Simulation summary

PET-OMAD-S (machine-learned potential) gives tetragonal BaTiO3 (space group P4mm) (remark: without LO-TO splitting) a maximum zone-center phonon frequency (no LO-TO splitting) of 520 cm⁻¹. Measurements on it find a highest zone-centre phonon of 515 cm⁻¹ (single crystal, Raman).